compound; symmetry; case; method; remark; result; experiment
ordered GeS0.5Se0.5; No. 26; isolated sheet, 2-layer-thick film; rVV10; -; "mean distance to the nearest neighbour 2.508 Å; height between the outermost atoms 8.136 Å; mean spacing of the layers 5.501 Å"; -
AlBN2; -; (11-20) slab, around 9 Å thick, {110} surface in the parent cubic setting, substitutional P on the outermost N sites; PBE; -; ionization potential 5.3 eV; -
Zr2CS MAX phase; No. 194; -; LDA; -; density of states within about 0.4 eV of the Fermi level 0.236 states/eV per atom; -
MoSiC2; No. 115; -; PET-OMAD-S (machine-learned potential); -; formation energy 0.4 eV per atom; -
C11b Cr2Al; I4/mmm; Si substituting for Al, 1 in 9; PBEsol; -; density of states within about 0.4 eV of the Fermi level 0.796 states/eV per atom; -
NaScSTe; No. 160; -; MS2; doubtful: it includes the strain energy of another functional's geometry; formation energy -1.6 eV per atom; -
As4P3Br3; No. 8; isolated sheet, 2-layer-thick film; PBE+D3(BJ); -; cleavage energy 0.3 J/m²; -
NbSnS4; No. 156; neutral niobium monovacancy, 24-site supercell; LDA; -; density of states within about 0.4 eV of the Fermi level 0.196 states/eV per atom; -
BiCu; No. 194; (11-20) surface, 11.1 Å slab; r2SCAN; -; density of states within about 0.2 eV of the Fermi level 0.479 states/eV per atom; -
o-HfO2; No. 29; (100) surface, 10.5 Å slab; HSE06@PBE; -; ionization potential 8.3 eV; -
FeCu; No. 123; -; PBE; -; net magnetic moment 1.4 μB per atom; FeCu (alloy, Fm-3m): saturation moment per atom = 1.162 μB (0 K, saturation magnetization)
Ta2O5; No. 65; (010) surface, 13.0 Å slab; PBEsol; -; surface energy 0.7 J/m²; -
beta-Pt2Si; -; (10-10) surface, 5.6 Å slab; r2SCAN; -; surface energy 1.7 J/m²; -
NbSiAs; No. 129; (100) surface, 5.3 Å slab; PBE+SOC; -; work function 4.5 eV; -
rutile SnO2; No. 136; (100) surface, 11.9 Å slab; LDA; -; ionization potential 8.3 eV; SnO2 (P42/mnm): ionisation energy = 7.9 eV
orthorhombic PdGe; -; -; PBEsol; -; volume 16 Å³ per atom; volume = 15.75 Å³/atom (diffraction)
La2Y2ScAl3O12; No. 81; -; PBE+rVV10L; doubtful: it includes the strain energy of another functional's geometry; energy of mixing from LaYAl2O6 and LaYSc2O6 in the I-42m structure 7.446 meV/atom; -
CuPt-type PtAg; -; (10-10) surface, 4.9 Å slab; EAM (force field); -; surface energy 1.8 J/m²; -
MgZnO2; R-3m; (10-10) surface, 3.5 Å film; HSE06@PBE; -; electron affinity 3.8 eV; -
GeBi2Se2Te2; R3m; sheet, 1 layer; PBE; -; calculated smallest direct gap 0.650 eV; -
PtNi5; No. 12; (100) surface, 6.1 Å slab; SevenNet-l3i5 (machine-learned potential); -; surface energy 2.2 J/m²; -
ordered Sn0.25Si0.25Ge0.5; No. 160; (11-20) surface, 4.1 Å layer with hydrogen surface passivation; WC; -; electron affinity 3.0 eV; -
beta-Ge3N4; No. 176; (0001) surface, 4.7 Å slab; PBE; -; surface energy 2.0 J/m²; -
Mo2CuNiAl8; P4/mmm; neutral Ni-on-Mo antisite (next to 8 Al and 2 Cu), 24-atom cell; PBEsol; -; density of states within about 0.4 eV of the Fermi level 0.353 states/eV per atom; -